compound; space group; functional; theoretical widest gap near the Fermi level [eV]; theoretical gap between filled and empty levels [eV]; experimental value
GaAl3N4; P-43m; HSE06@PBE; 4.705; 4.705; Al0.75Ga0.25N (alloy, wurtzite, P63mc): band gap 5.25 eV (film, 300 K, deep-UV photoluminescence)